Calculated properties

Compound, Symmetry, System, experimental value, Theory, Remark, Maximum zone-center phonon frequency (no LO-TO splitting) [1/cm]
zinc-blende Si₀.₅Ge₀.₅, -, "+2.25% uniaxial strain along [110], other dimensions held", "Si0.5Ge0.5 (diamond-type random alloy, Fd-3m): highest zone-centre phonon = 490 cm⁻¹ (film, 300 K, Raman scattering)", Tersoff (force field), without LO-TO splitting, 438
AuAsCO, "P2₁/m, monoclinic", -, -, rVV10, without LO-TO splitting, 1898
zinc-blende CdSe, "F-43m, cubic", +3% uniaxial strain along [110], "unstrained CdSe (zincblende, F-43m): zone-centre TO phonon = 169 cm⁻¹ (300 K)", SevenNet-l3i5 (machine-learned potential), without LO-TO splitting, 161
AuAgBr6, R-3, -, -, BEEF-vdW, without LO-TO splitting, 180
Au₃Zn, "P4/mmm, tetragonal", -, -, PET-OMAD-S (machine-learned potential), without LO-TO splitting, 178
Mg₂Cd₂HgTe₅, "R3m, rhombohedral", at 4.5 GPa, -, DFT-PBEsol, without LO-TO splitting, 299
NaGaSe₂, "R-3m, rhombohedral", -, -, DFT-PBEsol, without LO-TO splitting, 237
hexagonal MoP, -, +2.4% shear strain between [11-20] and [0001], "unstrained MoP (P-6m2): highest zone-centre phonon = 409 cm⁻¹ (single crystal, Raman at room temperature)", PET-OMAD-S (machine-learned potential), without LO-TO splitting, 421
Sc4Au6CuAg, I4mm, -, -, DFT-PBEsol, without LO-TO splitting, 247
Sn₃CuO₄, "Amm2, orthorhombic", -, -, DFT (LDA), without LO-TO splitting, 549
GaPSiS, "P3m1, trigonal", -, -, rev-vdW-DF2, without LO-TO splitting, 480
SrGaAlS₄, "P4/nbm, tetragonal", on the lattice of SrGaAlSe4, -, DFT-PBEsol, without LO-TO splitting, 461
LuNi₂Si₂, "I4/mmm, tetragonal", -, -, DFT-PBEsol, without LO-TO splitting, 438
Ba2YAsO6, Fm-3m, -, -, DFT (r2SCAN), without LO-TO splitting, 744
Zn₈S₃SeTe₄, "P3m1, trigonal", -, -, DFT-PBEsol, without LO-TO splitting, 323
Cs2NaFeCl6 double perovskite, Fm-3m, -, "highest zone-centre phonon = 299.7 cm⁻¹ (single crystal, 110 K, polarised Raman scattering)", DFT (r2SCAN), without LO-TO splitting, 287
Zr₂WN₃, "P-3m1, trigonal", -, -, DFT-PBEsol, without LO-TO splitting, 546
Al₅P₂AsSb₂, "R3m, rhombohedral", -, -, PET-OMat-S (machine-learned potential), without LO-TO splitting, 426
NaAlNH, P63mc, -, -, CAM-B3LYP, without LO-TO splitting, 1685
Ba3V2O8, R-3m, +1.5% uniaxial strain along [1-100], -, DFT (r2SCAN), without LO-TO splitting, 872
Mn₂RuC₆As₆, "P-31m, trigonal", -, -, DFT-PBEsol, without LO-TO splitting, 1074
Cu₂InAlTe₄, "I-4, tetragonal", -, -, DFT (r2SCAN), without LO-TO splitting, 298
Nb₂VMo, "Fm-3m, cubic", -, -, hybrid DFT (HSE06), without LO-TO splitting, 255
δ′-NbN, -, +1.5% uniaxial strain along [1-100], -, HISS, without LO-TO splitting, 716
Ti₂BN, "Cmcm, orthorhombic", -, -, DFT (r2SCAN), without LO-TO splitting, 808
Cd3In, Pm-3m, -, -, PET-OMAD-S (machine-learned potential), without LO-TO splitting, 119
WTaRu₆, "P-6m2, hexagonal", -, -, DFT-PBEsol, without LO-TO splitting, 240
InAlPAs, "Pmm2, orthorhombic", -, -, hybrid DFT (HSE06), without LO-TO splitting, 417
ordered In₀.₅Al₀.₅Cl₃, "C2, monoclinic", "+1% biaxial strain in the (001) plane, other dimensions held", -, r2SCAN+D3(BJ), without LO-TO splitting, 369
TaNiCo₄, "F-43m, cubic", -, -, DFT (r2SCAN), without LO-TO splitting, 394
MgZr₂Ti, "P4/mmm, tetragonal", -, -, MACE-MPA-0 (machine-learned potential), without LO-TO splitting, 223
NbAl, "Cmcm, orthorhombic", -, -, DFT-PBEsol, without LO-TO splitting, 472